Calculated properties

| crystal | symmetry | system | method | remark | result | measured |
|---|---|---|---|---|---|---|
| pseudocubic CdIn2Se4 | - | - | DFT (r2SCAN) | - | elastic constant C33 44.50 GPa; elastic constant C44 22.52 GPa; Poisson's ratio (Hill average) 0.290; longitudinal speed of sound in a polycrystal 3.271 km/s; transverse speed of sound in a polycrystal 1.778 km/s; elastic Debye temperature 191.9 K | - |
| Eu3Bi2 | R-3c | - | DFT (PBEsol) | - | elastic constant C33 20.10 GPa; elastic constant C44 3.98 GPa; largest spin moment on one atom 6.884 μB; Poisson's ratio (Hill average) 0.410; longitudinal speed of sound in a polycrystal 2.051 km/s; transverse speed of sound in a polycrystal 0.802 km/s | - |
| Ca2MgAuN | P4/mmm | lattice parameters set to Ca2MgZnN values | hybrid DFT (HSE06) | - | elastic constant C33 116.7 GPa; elastic constant C44 25.54 GPa; Poisson's ratio (Hill average) 0.272; longitudinal speed of sound in a polycrystal 4.359 km/s; transverse speed of sound in a polycrystal 2.442 km/s; elastic Debye temperature 294.6 K | - |
| Lu4FeZn3 | P4/mmm | lattice parameters set to Sc4FeZn3 values | DFT (r2SCAN) | - | elastic constant C33 158.4 GPa; elastic constant C44 80.08 GPa; Poisson's ratio (Hill average) 0.313; longitudinal speed of sound in a polycrystal 4.196 km/s; transverse speed of sound in a polycrystal 2.190 km/s; elastic Debye temperature 280.6 K | - |
| ZnLuAlSe4 | I-4 | - | DFT (PBEsol) | - | elastic constant C33 22.15 GPa; elastic constant C44 19.20 GPa; Poisson's ratio (Hill average) 0.350; longitudinal speed of sound in a polycrystal 2.517 km/s; transverse speed of sound in a polycrystal 1.208 km/s; elastic Debye temperature 135.9 K | - |
| Sc4InC2Pb | P-6m2 | - | hybrid DFT (HSE06) | - | elastic constant C33 203.2 GPa; elastic constant C44 55.85 GPa; Poisson's ratio (Hill average) 0.217; longitudinal speed of sound in a polycrystal 5.585 km/s; transverse speed of sound in a polycrystal 3.356 km/s; elastic Debye temperature 417.1 K | - |
| CdZn3Se4 | I-42m | - | optB88-vdW | - | elastic constant C33 69.82 GPa; elastic constant C44 26.46 GPa; Poisson's ratio (Hill average) 0.346; longitudinal speed of sound in a polycrystal 4.009 km/s; transverse speed of sound in a polycrystal 1.946 km/s; elastic Debye temperature 221.8 K | - |
| W8Pt | I4/mmm | - | DFT (PBEsol) | - | elastic constant C33 461.6 GPa; elastic constant C44 124.2 GPa; Poisson's ratio (Hill average) 0.345; longitudinal speed of sound in a polycrystal 4.840 km/s; transverse speed of sound in a polycrystal 2.354 km/s; elastic Debye temperature 314.4 K | - |
| Mg2AgAlTe4 | I-42m | - | DFT (r2SCAN) | - | elastic constant C33 53.38 GPa; elastic constant C44 20.82 GPa; Poisson's ratio (Hill average) 0.337; longitudinal speed of sound in a polycrystal 3.725 km/s; transverse speed of sound in a polycrystal 1.847 km/s; elastic Debye temperature 194.0 K | - |
| In2ScPd3 | P4/mmm | - | DFT (r2SCAN) | - | elastic constant C33 167.0 GPa; elastic constant C44 53.32 GPa; Poisson's ratio (Hill average) 0.354; longitudinal speed of sound in a polycrystal 4.440 km/s; transverse speed of sound in a polycrystal 2.113 km/s; elastic Debye temperature 271.7 K | - |
| Ir4Cd3Si | I4/mmm | - | hybrid DFT (HSE06) | - | elastic constant C33 262.9 GPa; elastic constant C44 41.54 GPa; Poisson's ratio (Hill average) 0.370; longitudinal speed of sound in a polycrystal 4.271 km/s; transverse speed of sound in a polycrystal 1.941 km/s; elastic Debye temperature 261.4 K | - |
| V2MoSi2 | P4/mbm | lattice parameters set to Ta2MoSi2 values | DFT (PBEsol) | - | elastic constant C33 149.8 GPa; elastic constant C44 82.62 GPa; Poisson's ratio (Hill average) 0.225; longitudinal speed of sound in a polycrystal 6.370 km/s; transverse speed of sound in a polycrystal 3.794 km/s; elastic Debye temperature 506.9 K | - |
| Ru2Ni3PtAl6 | P4/mmm | - | DFT (r2SCAN) | - | elastic constant C33 323.4 GPa; elastic constant C44 110.2 GPa; Poisson's ratio (Hill average) 0.283; longitudinal speed of sound in a polycrystal 6.361 km/s; transverse speed of sound in a polycrystal 3.501 km/s; elastic Debye temperature 497.1 K | - |
| W4C3 | R-3m | lattice parameters set to V4C3 values | DFT (r2SCAN) | - | elastic constant C33 928.8 GPa; elastic constant C44 302.4 GPa; Poisson's ratio (Hill average) 0.335; longitudinal speed of sound in a polycrystal 7.205 km/s; transverse speed of sound in a polycrystal 3.591 km/s; elastic Debye temperature 562.2 K | - |
| Ag4SnSb | P4mm | - | hybrid DFT (HSE06) | - | elastic constant C33 134.3 GPa; elastic constant C44 1.67 GPa; Poisson's ratio (Hill average) 0.430 | - |
| Hf2Si | I4/mcm | - | BEEF-vdW | - | elastic constant C33 275.0 GPa; elastic constant C44 122.8 GPa; Poisson's ratio (Hill average) 0.213; longitudinal speed of sound in a polycrystal 4.982 km/s; transverse speed of sound in a polycrystal 3.007 km/s; elastic Debye temperature 373.1 K | - |
| BaSrPBr | R3m | - | N12 | - | elastic constant C33 44.15 GPa; elastic constant C44 16.18 GPa; Poisson's ratio (Hill average) 0.259; longitudinal speed of sound in a polycrystal 3.561 km/s; transverse speed of sound in a polycrystal 2.032 km/s; elastic Debye temperature 208.4 K | - |
| HfFeAuSi2 | I-4m2 | - | DFT (PBEsol) | - | elastic constant C33 315.0 GPa; elastic constant C44 58.80 GPa; Poisson's ratio (Hill average) 0.329; longitudinal speed of sound in a polycrystal 5.067 km/s; transverse speed of sound in a polycrystal 2.560 km/s; elastic Debye temperature 348.9 K | - |
| Ti5WMn4 | P4/mmm | under 4 GPa pressure | DFT (r2SCAN) | - | elastic constant C33 300.7 GPa; elastic constant C44 46.94 GPa; Poisson's ratio (Hill average) 0.382; longitudinal speed of sound in a polycrystal 5.939 km/s; transverse speed of sound in a polycrystal 2.594 km/s; elastic Debye temperature 367.8 K | - |
| Hf4Ru3Zn | P4/mmm | - | DFT (r2SCAN) | - | elastic constant C33 276.5 GPa; elastic constant C44 87.61 GPa; Poisson's ratio (Hill average) 0.277; longitudinal speed of sound in a polycrystal 4.829 km/s; transverse speed of sound in a polycrystal 2.683 km/s; elastic Debye temperature 345.6 K | - |
| Y3Ru2Al | P4/mmm | lattice parameters set to Y3Ru2In values | DFT (r2SCAN) | - | elastic constant C33 100.1 GPa; elastic constant C44 39.10 GPa; Poisson's ratio (Hill average) 0.277; longitudinal speed of sound in a polycrystal 4.587 km/s; transverse speed of sound in a polycrystal 2.548 km/s; elastic Debye temperature 301.8 K | - |
| LiVPt2 | P4/mmm | - | DFT (PBEsol) | doubtful | elastic constant C33 116.8 GPa; Poisson's ratio (Hill average) 0.226; longitudinal speed of sound in a polycrystal 4.179 km/s | - |
| Cr2AlC MAX phase | - | - | DFT (r2SCAN) | - | elastic constant C33 389.3 GPa; elastic constant C44 155.2 GPa; Poisson's ratio (Hill average) 0.203; longitudinal speed of sound in a polycrystal 8.643 km/s; transverse speed of sound in a polycrystal 5.275 km/s; elastic Debye temperature 782.4 K | Poisson's ratio = 0.2, longitudinal speed of sound = 7550 m/s (211 MAX phase), transverse speed of sound = 4.45 km/s (polycrystal, ultrasonic speeds of sound), Debye temperature = 673 K (211 MAX phase, calorimetric) |
| Ta2NbMo3 | R-3m | - | hybrid DFT (HSE06) | - | elastic constant C33 365.2 GPa; elastic constant C44 74.82 GPa; Poisson's ratio (Hill average) 0.342; longitudinal speed of sound in a polycrystal 5.448 km/s; transverse speed of sound in a polycrystal 2.673 km/s; elastic Debye temperature 346.3 K | - |